DFT results

Formula & Space group & Case & Theory & Remark & Result & observed \\
\hline
VFeNi2B3 & Pnma & - & r2SCAN & - & magnetic moment per atom 0.00 μB/atom & - \\
Dy3Au3Sb4 & I-43d & - & r²SCAN, at 300 K with vibrations & - & equilibrium volume at 300 K (r2SCAN + phonons) 24.40 Å3/atom & - \\
Cs2Cr3Te4 & C2/c & temperature: 300 & Boltzmann equation in r²SCAN & - & mean phonon Γ/ω (r2SCAN, 300 K) 2.9 %; wave-like tunneling fraction of the lattice thermal conductivity at 300 K calculated with r2SCAN 12 % & - \\
Ca2MgC3P2 & P-3m1 & - & r2SCAN & - & magnetic moment per atom 0.00 μB/atom & - \\
ordered K0.5Na0.5NiO2 & P1 & - & r²SCAN+U & - & magnetic moment per atom 0.00 μB/atom & - \\
NaBa2Cu3S5 & C2/m & - & r2SCAN & - & average volume per atom 21.3 Å3/atom & volume = 21.12 Å³/atom (150 K, diffraction) \\
Au7InGa3Rh3O14 & P-3 & - & r2SCAN & - & average volume per atom 12.7 Å3/atom & - \\
Rb3Ba2W2O8(AsO4) & P21/m & - & r²SCAN0 & - & theoretical E_g (direct) 6.18 eV; ρ 4.72 g/cm3; energy above the convex hull of competing phases 42 meV/atom & - \\
Fe2Rh3Al & P-3m1 & - & r2SCAN & - & bulk modulus K 213 GPa & - \\
Ag2ZnSiTe4 & I-42m & (101) facet & r2SCAN & - & surface energy σ 0.28 J m-2 & - \\
CuBe2BS4 & I-42m & temperature: 300 & r2SCAN & - & max. principal κ_L (300 K, BTE, r2SCAN) 22.55 W m-1 K-1; average lattice thermal conductivity κ_L at 300 K without isotope scattering (Boltzmann transport equation, r2SCAN) 22.17 W m-1 K-1; relative weight of four-phonon processes in the scattering of heat-conducting phonons at 300 K (r2SCAN Boltzmann transport) 6.4 %; mean free path above which phonons carry half of the heat at 300 K (Boltzmann transport, r²SCAN) 187.0 nm; lattice thermal conductivity along the a axis at 300 K from the Boltzmann transport equation with r2SCAN 21.33 W m-1 K-1; b-axis lattice thermal conductivity at 300 K from the Boltzmann transport equation with r2SCAN 21.33 W m-1 K-1 & - \\
RbInAs4 & C2 & - & r²SCAN+rVV10 & - & theoretical band-gap energy 1.39 eV & - \\
NiP2 & Pnnm & - & PBEsol & - & average volume per atom 13.4 Å3/atom & NiP2 (C2/c): volume = 14.50 Å³/atom (diffraction) \\
SrBi4Nb2O11Te & Pmc21 & (100) facet & r2SCAN & may be polar & surface energy σ 1.12 J m-2 & - \\
rock-salt NbC & Fm-3m & spin-orbit: if heavy & isotropic Eliashberg theory in r²SCAN & - & superconducting critical temperature T_c from the isotropic Eliashberg equations 16.3 K & superconducting temperature = 10.5 K (sodium chloride) \\
Cs2HfO3 & Cmce & - & r2SCAN & - & average volume per atom 24.6 Å3/atom & - \\
LaB3O6 & Cc & - & r²SCAN with the gap of HSE06, with independent particles & - & largest principal refractive index in the long-wavelength limit 1.82; effective single-oscillator energy 14.0 eV & - \\
CaAs2O6 & P-31m & - & r²SCAN, at 300 K with vibrations & - & equilibrium volume at 300 K (r2SCAN + phonons) 11.61 Å3/atom & - \\
YSc7O4 & R3m & - & PBEsol & - & ρ 4.13 g/cm3; energy above the convex hull of competing phases 71 meV/atom; density of states at the Fermi level 0.56 per eV per atom & - \\
PdCuAl3 & Cmcm & - & r2SCAN & - & E_form -0.52 eV/atom & - \\
LiAuGe2Cl6 & R-3 & - & r2SCAN & - & highest zone-centre vibrational wavenumber excluding the longitudinal-optical (LO) shift 390 1/cm; dS/dΩ of the strongest Raman line within 120–400 cm⁻¹ 279.5 10⁻⁹ per cm and steradian; integrated intensity of the strongest Raman peak between 120 and 400 cm⁻¹ relative to the whole spectrum 21 %; differential Raman cross-section per unit volume summed over all non-LO lines between 120 and 400 cm⁻¹ 946.4 10⁻⁹ per cm and steradian & - \\
Rb3Ca2Mo2O8(AsO4) & C2/c & temperature: 300 & Boltzmann equation in the hybrid HSE06 & - & average lattice thermal conductivity at 300 K (HSE06) 0.86 W m-1 K-1; lattice contribution to the thermal conductivity at 300 K, minimized over direction (Boltzmann equation, HSE06 hybrid functional) 0.68 W m-1 K-1; lattice thermal conductivity anisotropy ratio κ_max/κ_min at 300 K (BTE, HSE06) 1.60; average phonon broadening relative to mode frequency at 300 K from the BTE with the HSE06 hybrid functional 4.60 %; ratio of coherences' conductivity κ_C to total lattice thermal conductivity at 300 K (Boltzmann equation, HSE06) 43.19 % & - \\
ScMgNiGa2Al10 & P4mm & - & PBEsol & - & theoretical band-gap energy 0.00 eV & - \\
AlB2 & Cmcm & - & r2SCAN & - & rigidity modulus 112 GPa; E 277 GPa & AlB2 (P6/mmm): Young's modulus = 412 GPa \\
W4Mo3Te6S8 & P-3 & - & r²SCAN+rVV10 & - & magnetic moment per atom 0.00 μB/atom & - \\
CsCl-type RhAl & - & - & PBEsol & - & average volume per atom 13.1 Å3/atom & - \\
La8Pt3Te5 & R-3m & - & r2SCAN & - & rigidity modulus 19 GPa; E 50 GPa & - \\
HgB2Se2 & P-3m1 & - & r²SCAN+rVV10 & - & E_form -0.16 eV/atom & - \\
ordered Hg0.25Cd0.75Se & P-43m & temperature: 300 & Boltzmann equation in PBEsol & without scattering by electrons & average phonon thermal conductivity at 300 K from Boltzmann transport with the PBEsol functional 2.05 W m-1 K-1; smallest eigenvalue of κ_lat (PBEsol, phonon BTE, T = 300 K) 2.05 W m-1 K-1; PBEsol-BTE phonon thermal conductivity anisotropy factor (maximum/minimum) at T = 300 K 1.00 & - \\
Zr2Ge & I4/mcm & - & r2SCAN & - & electrical resistivity due to phonon scattering at 300 K in the direction of highest conductivity (r²SCAN plus any spin-orbit coupling correction) 12.26 uOhm cm & - \\
Al3Si2 & Pmma & (100) facet & PBEsol & - & workfunction 4.41 eV & - \\
KAu8Ga14 & P-3m1 & - & r2SCAN & - & E_form -0.22 eV/atom & - \\